Simulation summary

## rutile MgF2 [P42/mnm], Ag substituting for Mg, under +1.5% of biaxial strain in the (001) plane, 1 in 8
DFT-PBE results
substitutional energy: 7.80 eV

## Ge7C [P-3m1, no. 164], neutral Ge self-interstitial, 48 atoms per supercell
TPSS results
average DOS within approximately ±0.4 eV of the Fermi level: 0.144 states/eV per atom

## CoFeMo2Cr2B4 [P2/m, no. 10]
DFT-PBE results
density: 7.825 g/cm³
average nearest-neighbor distance: 2.077 Å
lattice parameter a: 5.550 Å
b: 3.115 Å
unit-cell edge length c: 5.572 Å
cell angle beta (conventional cell): 90.93 °

## Ni2PAs [P-6m2], (11-20) surface, 5.2 Å film
DFT-PBEsol results
average DOS within approximately ±0.2 eV of the Fermi level: 0.677 states/eV per atom

## copper selenide (Cu3Se2) [Cm, no. 8], Li substituting for Cu (7-fold site), 1 out of 18
LAK results
average DOS within approximately ±0.4 eV of the Fermi level: 0.558 states/eV per atom

## GeSb2Te4 [R-3m]
DFT-PBEsol results
average DOS within approximately ±0.4 eV of the Fermi level: 0.467 states/eV per atom

## NaCl-type InP, (110) facet, 3.9 Å thick film
DFT-PBEsol results
average DOS within approximately ±0.2 eV of the Fermi level: 0.312 states/eV per atom

## Tl3NSe3 [R3m, no. 160]
DFT (LDA) results
cell volume per atom: 23.9 Å³/atom

## Na3OCl [Pm-3m, no. 221], Se substituting for Cl, 1 out of 8
DFT-r2SCAN results
total magnetization of the cell: 0.999 μ_B
largest atomic spin magnetic moment: 0.136 μ_B

## lithium iron fluoride (Li3FeF6) [P-31m, no. 162]
DFT-HSE06 results
theoretical max. energy gap near E_F: 4.944 eV
theoretical highest occupied to lowest unoccupied eigenvalue gap: 4.944 eV
largest atomic spin magnetic moment: 4.342 μ_B

## Zr3HfSi4C8 [Cm, no. 8]
DFT-PBEsol results
electron band mass: 0.76 mₑ

## Sn2Ge2SSe3 [Pm], sheet, 1 layer
rev-vdW-DF2 results
remark: doubtful
ionization energy: 4.27 eV

## SrSnO2 [P21/m], (010) surface, 4.4 Å film
DFT-PBEsol results
surface energy σ: 0.30 J m-2

## KO3Cl phase II [R3m, no. 160]
GLLB-SC results
theoretical E_g (direct): 7.777 eV
experiment: KO3Cl (P21/m): band gap = 8.0 eV (reflection and photoemission yield spectra)

## WMoS2Se2 [P-6m2], neutral Se vacancy, under -1.5% of biaxial strain in the (0001) plane (on the ordered crystal's own axes), 24-atom cell
GFN1-xTB (tight binding) results
theoretical max. energy gap near E_F: 0.589 eV
theoretical highest occupied to lowest unoccupied eigenvalue gap: 0.589 eV
experiment: WMoS2Se2 (alloy, P63/mmc): optical gap = 1.74 eV (nanostructure, UV-Vis absorbance)

## Si2SnGe [Pmm2]
DFT-PBEsol results
lattice parameter a: 4.082 Å
b: 12.30 Å
unit-cell edge length c: 5.746 Å

## orthorhombic GeS, ultrathin sheet, 4-layer
DFT (LDA) results
ionization energy: 5.08 eV
experiment: GeS (orthorhombic layered, Pnma): ionisation energy = 5.74 eV (XPS)

## GeSSe [P3m1], sheet, 1 layer
DFT-HSE06 results
theoretical bandgap energy: 0.75 eV

## Zr3GeO8 [Cmmm, no. 65], Sb substituting for Zr (site 1 of 2), 1 out of 12
DFT-PBEsol results
theoretical max. energy gap near E_F: 1.716 eV
theoretical highest occupied to lowest unoccupied eigenvalue gap: 0.000 eV

## wurtzite AgBr, (11-20) facet, 4.4 Å thick film
DFT-PBE results
remark: doubtful: it includes the strain energy of another functional's geometry
surface energy σ: 0.06 J m-2

## AuBeSb [Cmc21], Hg substituting for Au, 1 in 8
MACE-MPA-0 (machine-learned potential) results
substitutional energy: 0.91 eV

## HfGeO4 [Cmmm, no. 65]
MACE-MPA-0+D3(BJ) (machine-learned potential) results
bulk modulus B: 202 GPa
experiment: HfGeO4 (I41/a): bulk modulus = 242 GPa

## tin silicide (SnSi3) [Pmn2_1, no. 31], (100) facet, 10.1 Å layer with hydrogen surface passivation
DFT-r2SCAN results
E_vac − E_CBM: 3.55 eV

## platinum palladium silicide (PtPdSi2) [Pmc2_1, no. 26], (010) facet, 18.2 Å thick film
revPBE results
theoretical bandgap energy: 0.00 eV